DFT results

| compound | symmetry | system | method | remark | result | measured |
|---|---|---|---|---|---|---|
| AgInO | Cmme, No. 67 | - | GGA-PBEsol | - | N(E) within ~0.4 eV of EF 0.128 states/eV per atom; largest normal-mode wavenumber at the simulation cell's Brillouin-zone center 439.5 1/cm | - |
| In2FeNiSm | I-4m2, No. 119 | - | MACE-MPA-0 (machine-learned potential) | doubtful: it relaxed to a cell whose proportions differ from the given one's by over 8%; without LO-TO splitting | highest phonon wavenumber at q = 0 (without LO–TO splitting) 201 1/cm | - |
| Ni2NCl | P3m1, No. 156 | - | GGA-PBE | doubtful: it includes the strain energy of another functional's geometry | ΔHf 0.15 eV/atom | - |
| Cu2InGaO4 | P-3m1 | - | SevenNet-l3i5+D3(BJ) (machine-learned potential) | - | ΔHf -1.20 eV/atom | - |
| Al4P3As | Pm, No. 6 | - | r²SCAN | - | mean distance d_avg of the 4 nearest atoms from the Al site 2.392 Å | - |
| PbKIClBr | Pmmm, No. 47 | - | LDA | - | CBM effective mass 0.12 m_0 | - |
| SnTiO4 | Pnc2, No. 30 | -2.4% uniaxial strain along [010] | GGA-PBE | without LO-TO splitting | highest phonon wavenumber at q = 0 (without LO–TO splitting) 761 1/cm | - |
| SrSnTi2S6 | P4/mmm | - | MACE-MPA-0 (machine-learned potential) | without LO-TO splitting | highest phonon wavenumber at q = 0 (without LO–TO splitting) 398 1/cm | - |
| Si2CSn | Pmm2, No. 25 | at 9 GPa | GGA-PBEsol | - | computed band gap 0.00 eV | - |
| Td-tungsten ditelluride | - | - | rVV10 | - | N(E) within ~0.4 eV of EF 0.282 states/eV per atom | - |
| LaBiAl2O6 | R32 | - | GGA-PBEsol | - | CBM effective mass 0.32 m_0 | - |
| SbO2 (antimony tetroxide) | P42/mnm, No. 136 | - | LAK | - | N(E) within ~0.2 eV of EF 0.301 states/eV per atom; relative energy vs. the C2/c polymorph 321.0 meV per atom | - |
| blue gold (In2Au) | - | - | GGA-PBEsol | - | N(E) within ~0.2 eV of EF 0.346 states/eV per atom; Fermi velocity averaged over the Fermi surface 11.42 10⁵ m/s | - |
| Sn2Mn3V3 | Pm, No. 6 | at 2.5 GPa | r²SCAN | doubtful | computed band gap 0.00 eV | - |
| NaFeO2 (sodium ferrite) | C2/m, No. 12 | +1% uniaxial strain along [001] | PET-OMat-S (machine-learned potential) | doubtful | strain energy 0.503 meV per atom; uniaxial tensile stress (negative in compression) 1.497 GPa | - |
| ScAlO3 | R3c | +1.6% biaxial strain in the (0001) plane | GGA-PBE | - | computed lowest direct band-gap energy E_dir 4.840 eV | - |
| MnNbAs2 | P-3m1 | -2% biaxial strain in the (0001) plane | LDA | - | N(E) within ~0.2 eV of EF 0.568 states/eV per atom; Fermi velocity averaged over the Fermi surface 2.891 10⁵ m/s; spin polarisation of the electronic states near the Fermi level -11.75 %; maximum spin magnetic moment on a single atom 1.965 Bohr magnetons | - |
| BaAgAs | P63/mmc | - | GGA-PBE | - | V/N 28.9 A^3/atom | volume 27.32 Å³/atom (diffraction) |
| ZrSiC2 | Pm, No. 6 | - | GGA-PBE | - | ΔHf -0.14 eV/atom | - |
| InAl3 | Pm-3m, No. 221 | +0.75% biaxial strain in the (111) plane | LDA | - | lowest optical phonon frequency at Γ (imaginary shown as negative) 75.67 1/cm | - |
| Sn2GeSiO8 | P-4m2, No. 115 | - | GGA-PBEsol | - | ΔHf -1.72 eV/atom | - |
| Sn3Ag | Pm-3m, No. 221 | - | GGA-PBE | without LO-TO splitting | highest phonon wavenumber at q = 0 (without LO–TO splitting) 101 1/cm | - |
| WTaS4 | - | nanosheet, +2.25% uniaxial strain in its plane, at right angles to a shortest lattice vector | GGA-PBEsol | - | WF 5.89 eV | - |
| Ni3Pd2CoFe2 | C2/m, No. 12 | -0.8% biaxial strain in the (010) plane | EAM (force field) | - | V/N 12.2 A^3/atom | - |